DFT results

| Crystal | Symmetry | Case | Functional | Result | observed |
|---|---|---|---|---|---|
| ScIn3N4 | Pm-3m | - | r2SCAN | shear modulus (Hill average) 111.8 GPa; Young's modulus (Hill average) 280.9 GPa; elastic constant C11 301.5 GPa; elastic constant C12 137.1 GPa; elastic constant C44 137.4 GPa | - |
| Ge$_{3}$Se$_{2}$S$_{4}$ | P$\bar{1}$ | - | PET-OMAD-S+D3(BJ) (machine-learned potential) | shear modulus (Hill average) 25.48 GPa; Young's modulus (Hill average) 65.02 GPa; Poisson's ratio (Hill average) 0.276 | - |
| ordered Sn$_{0.25}$Si$_{0.75}$ | P$\bar{4}$m2 | - | MACE-MPA-0 (machine-learned potential) | shear modulus (Hill average) 31.84 GPa; Young's modulus (Hill average) 83.55 GPa; elastic constant C11 119.9 GPa; elastic constant C12 41.74 GPa; elastic constant C13 59.28 GPa; elastic constant C33 107.0 GPa | - |
| HfZrAlN3 | P3m1 | - | PET-OMat-S (machine-learned potential) | shear modulus (Hill average) 141.5 GPa; Young's modulus (Hill average) 355.1 GPa; elastic constant C11 427.8 GPa; elastic constant C12 172.3 GPa; elastic constant C13 124.0 GPa; elastic constant C33 473.2 GPa | - |
| orthorhombic InS | Pnnm | - | PBEsol | shear modulus (Hill average) 20.32 GPa; Young's modulus (Hill average) 50.58 GPa; Poisson's ratio (Hill average) 0.244; longitudinal speed of sound in a polycrystal 3.372 km/s; transverse speed of sound in a polycrystal 1.961 km/s | - |
| ordered GaP$_{0.5}$Sb$_{0.5}$ | P$\bar{4}$m2 | - | SevenNet-l3i5 (machine-learned potential) | shear modulus (Hill average) 30.23 GPa; Young's modulus (Hill average) 77.18 GPa; elastic constant C11 103.7 GPa; elastic constant C12 31.86 GPa; elastic constant C13 41.96 GPa; elastic constant C33 80.45 GPa | - |
| In$_{2}$GeSiO$_{7}$ | Cm | - | MACE-MPA-0 (machine-learned potential) | shear modulus (Hill average) 51.87 GPa; Young's modulus (Hill average) 137.2 GPa; Poisson's ratio (Hill average) 0.323; longitudinal speed of sound in a polycrystal 6.202 km/s; transverse speed of sound in a polycrystal 3.171 km/s; elastic Debye temperature 450.4 K | - |
| KTiSn$_{2}$O$_{6}$ | Amm2 | - | SevenNet-0 (machine-learned potential) | shear modulus (Hill average) 14.12 GPa; Young's modulus (Hill average) 38.79 GPa; Poisson's ratio (Hill average) 0.373; longitudinal speed of sound in a polycrystal 4.456 km/s; transverse speed of sound in a polycrystal 2.002 km/s; elastic Debye temperature 248.4 K | - |
| half-Heusler LiZnP | - | cell parameters taken from LiZnAs | vdW-DF-C09 | shear modulus (Hill average) 42.28 GPa; Young's modulus (Hill average) 96.19 GPa; elastic constant C11 101.5 GPa; elastic constant C12 15.60 GPa; elastic constant C44 41.83 GPa | - |
| HfIr$_{3}$Rh$_{3}$As$_{4}$ | Amm2 | - | MACE-MPA-0 (machine-learned potential) | shear modulus (Hill average) 29.93 GPa; Young's modulus (Hill average) 85.74 GPa | - |
| Mg3SeTe2 | Imm2 | - | PET-MAD-S 1.6 (machine-learned potential) | shear modulus (Hill average) 14.85 GPa; Young's modulus (Hill average) 39.56 GPa | - |
| ordered Al$_{0.5}$Ga$_{0.5}$N | P4/mmm | - | PBEsol | shear modulus (Hill average) 184.0 GPa; Young's modulus (Hill average) 442.9 GPa; elastic constant C11 545.6 GPa; elastic constant C12 28.25 GPa; elastic constant C13 173.5 GPa | - |
| SrZrCO | P3m1 | - | MACE-MPA-0 (machine-learned potential) | shear modulus (Hill average) 23.40 GPa; Young's modulus (Hill average) 64.82 GPa; elastic constant C11 127.5 GPa; elastic constant C12 72.21 GPa; elastic constant C13 73.37 GPa; elastic constant C33 154.6 GPa | - |
| RbCsPtI$_{6}$ | F$\bar{4}$3m | - | PBEsol | shear modulus (Hill average) 5.97 GPa; Young's modulus (Hill average) 15.35 GPa; elastic constant C11 17.05 GPa; elastic constant C12 9.29 GPa; elastic constant C44 7.97 GPa | - |
| B$_{3}$NPAs | P3m1 | - | PET-OMat-S (machine-learned potential) | shear modulus (Hill average) 96.53 GPa; Young's modulus (Hill average) 242.4 GPa; elastic constant C11 256.0 GPa; elastic constant C12 144.0 GPa; elastic constant C13 59.03 GPa; elastic constant C33 464.9 GPa | - |
| hexagonal GaN | - | - | GFN1-xTB (tight binding) | shear modulus (Hill average) 52.88 GPa; Young's modulus (Hill average) 134.2 GPa; elastic constant C11 175.0 GPa; elastic constant C12 63.93 GPa; elastic constant C13 48.77 GPa; elastic constant C33 200.3 GPa | shear modulus = 123 GPa (isotropic average of measured elastic constants), Young's modulus = 308 GPa (single crystal), C11 = 390 GPa (298 K), C12 = 145 GPa (wurtzite), C13 = 106 GPa (single crystal, 300 K), C33 = 398 GPa (single crystal, 300 K) |
| LaGaSc$_{2}$O$_{6}$ | R3 | - | MACE-MPA-0+D3(BJ) (machine-learned potential) | shear modulus (Hill average) 66.63 GPa; Young's modulus (Hill average) 175.0 GPa; elastic constant C11 280.2 GPa; elastic constant C12 139.1 GPa; elastic constant C13 95.10 GPa; elastic constant C33 213.9 GPa | - |
| ordered Ge$_{0.75}$Sn$_{0.25}$ | P$\bar{4}$m2 | - | GFN1-xTB (tight binding) | shear modulus (Hill average) 27.33 GPa; Young's modulus (Hill average) 72.42 GPa; elastic constant C11 107.3 GPa; elastic constant C12 44.70 GPa; elastic constant C13 55.76 GPa; elastic constant C33 93.86 GPa | - |
| Zn$_{3}$SeTe$_{2}$ | Imm2 | - | PET-OMat-S (machine-learned potential) | shear modulus (Hill average) 22.19 GPa; Young's modulus (Hill average) 57.44 GPa; Poisson's ratio (Hill average) 0.294; longitudinal speed of sound in a polycrystal 3.777 km/s; transverse speed of sound in a polycrystal 2.039 km/s; elastic Debye temperature 224.5 K | - |
| anti-K2NiF4-type Ca$_{4}$P$_{2}$O | - | cell parameters taken from Ca$_{4}$As$_{2}$O | r2SCAN | shear modulus (Hill average) 43.98 GPa; Young's modulus (Hill average) 104.3 GPa; elastic constant C11 131.3 GPa; elastic constant C12 15.68 GPa; elastic constant C13 24.74 GPa | - |
| PtPdNi2 | P4mm | - | PET-OMat-S (machine-learned potential) | shear modulus (Hill average) 72.19 GPa; Young's modulus (Hill average) 193.2 GPa; elastic constant C11 307.0 GPa; elastic constant C12 135.6 GPa; elastic constant C13 172.8 GPa; elastic constant C33 223.9 GPa | - |
| wurtzite BeS | - | - | PBE | shear modulus (Hill average) 65.23 GPa; Young's modulus (Hill average) 158.5 GPa; elastic constant C11 186.1 GPa; elastic constant C12 52.99 GPa; elastic constant C13 35.47 GPa | - |
| Li$_{2}$InGa$_{2}$As | P3m1 | - | PET-OMAD-S (machine-learned potential) | shear modulus (Hill average) 15.86 GPa; Young's modulus (Hill average) 42.75 GPa; elastic constant C11 72.98 GPa; elastic constant C12 49.40 GPa; elastic constant C13 27.90 GPa; elastic constant C33 69.56 GPa | - |
| SiC | P$\bar{6}$m2 | - | PET-OMAD-S (machine-learned potential) | shear modulus (Hill average) 135.6 GPa; Young's modulus (Hill average) 329.1 GPa; elastic constant C11 435.0 GPa; elastic constant C12 103.3 GPa; elastic constant C13 27.94 GPa; elastic constant C33 533.1 GPa | SiC (hexagonal, P63mc): Young's modulus = 400 GPa (single crystal, whisker); SiC (phase not stated): shear modulus = 170 GPa (ceramic, sintered plate, average of nine points, ultrasonic pulse-echo) |